{"compound": "W7Ta", "space_group": "C2/m", "method": "SevenNet-0 (machine-learned potential)", "volume [Å³ per atom]": 16.4}
{"compound": "NbZrRuN2", "space_group": "R3m", "method": "GGA-PBEsol", "volume [Å³ per atom]": 12.2}
{"compound": "Sc4CoNi3", "space_group": "Pmm2", "method": "MACE-MPA-0 (machine-learned potential)", "volume [Å³ per atom]": 16.6}
{"compound": "SrLi2GeSe4", "space_group": "I-42m", "system": "under 0.5 GPa", "method": "HSE", "volume [Å³ per atom]": 23.8}
{"compound": "SrBi4O6Br2", "space_group": "I4/mmm", "method": "rVV10", "volume [Å³ per atom]": 19.8}
{"compound": "LaCrO4 (lanthanum chromate(V))", "space_group": "I41/a", "system": "in the ferromagnetic phase", "method": "GGA-PBEsol", "volume [Å³ per atom]": 13.1}
{"compound": "CoSrF6", "space_group": "R-3m", "method": "r2SCAN+rVV10", "volume [Å³ per atom]": 12.4}
{"compound": "AlIn4P4As", "space_group": "R3m", "system": "under biaxial strain of -1% in the (11-20) plane", "method": "PET-OMAD-S+D3(BJ) (machine-learned potential)", "volume [Å³ per atom]": 23.9}
{"compound": "Co3NiSi8", "space_group": "Cmmm", "system": "under biaxial strain of -0.8% in the (001) plane", "method": "GGA-PBEsol", "volume [Å³ per atom]": 12.5}
{"compound": "Rb2TeBr2Cl2I2", "space_group": "C2/m", "system": "ε_[010] = -4.5%, uniaxial", "method": "HSE", "volume [Å³ per atom]": 39.1}
{"compound": "C7H5Br2NO2", "space_group": "P-1", "system": "under 3 GPa", "method": "r2SCAN+D3(BJ)-ATM", "volume [Å³ per atom]": 10.5, "lab value": "C7H5Br2NO2 (P-1) at ambient pressure: volume = 12.35 Å³/atom (293 K, diffraction)"}
{"compound": "PbSrGeSe4", "space_group": "Ama2", "method": "r2SCAN+rVV10", "volume [Å³ per atom]": 28.4}